Simulation summary

Sc5RuNi2 (I4/mcm), neutral B interstitial, 32-atom supercell, referenced to the pure elements by r2SCAN → E_form -0.1 eV
MoNi2Si3 (R3m) by PBEsol → average volume per atom 14 A^3/atom
RhIr2Te6 (C2/m), (110) surface, 7.9 Å film by LDA → near-Fermi-level density of states (DOS, window half-width ≈ 0.2 eV) 0.692 states/eV per atom
Sn3Ge2 (R3m) by HSE06 → calculated electronic band gap 0.0 eV
CuAu-ordered CuInS2 (P-4m2), Mo atom occupying an In lattice site, 1 out of 8 by evGW0@r2SCAN (remark: doubtful) → calculated width of the largest electronic gap close to E_F 0.348 eV, calculated energy gap between occupied and unoccupied states 0.348 eV; vs experimental value: undoped CuInS2 (chalcopyrite, I-42d): band gap 1.53 eV (single crystal, 300 K, spectroscopic ellipsometry)
Zr2Pt2GaBi (I-42d) by PBEsol → second-order elastic constant C13 105.9 GPa, second-order elastic constant C33 201.7 GPa, second-order elastic constant C44 65.50 GPa, Poisson's ratio ν_H in the Hill approximation 0.317, longitudinal acoustic velocity (polycrystalline average) 4.372 km s⁻¹, isotropic aggregate V_S 2.264 km s⁻¹
VTiTaC3 (P3m1), neutral Ti monovacancy, 24-site supercell by r2SCAN+rVV10 → near-Fermi-level density of states (DOS, window half-width ≈ 0.4 eV) 0.319 states/eV per atom
CrGa2AlO6 (R3), Pt atom occupying a Cr lattice site, 1 out of 4 by r2SCAN+rVV10 → total spin magnetic moment of the cell 10 μB, maximum site-projected spin moment 2.563 μB
hexagonal HfB2, (10-11)-oriented surface, 10.6 Å thick film by HSE03 → calculated electronic band gap 0.0 eV; vs experimental value: bulk HfB2 (P6/mmm): band gap 0 eV (a metal, no gap)
ordered Mg0.5Cd0.5Te (Pmc21), (110)-oriented surface, 7.9 Å thick film by HSE06 → ⟨d_NN⟩ 2.737 Å, geometric slab thickness excluding atomic radii 5.888 Å, smallest interatomic separation 2.681 Å
VB (Pnma) by HSE06 (remark: doubtful: it includes the strain energy of another functional's geometry) → ΔH_f -1.0 eV/atom; vs experimental value: VB (Cmcm): formation enthalpy -138.49 kJ/mol (298 K)
Cr2Pd6Ni (Fmmm) by PBEsol (remark: not the ground state) → a-axis lattice constant 3.850 Å, b lattice parameter 11.05 Å, cell length c 11.57 Å, density ρ 10.81 g/cm3, ⟨d_NN⟩ 2.565 Å, smallest interatomic separation 2.537 Å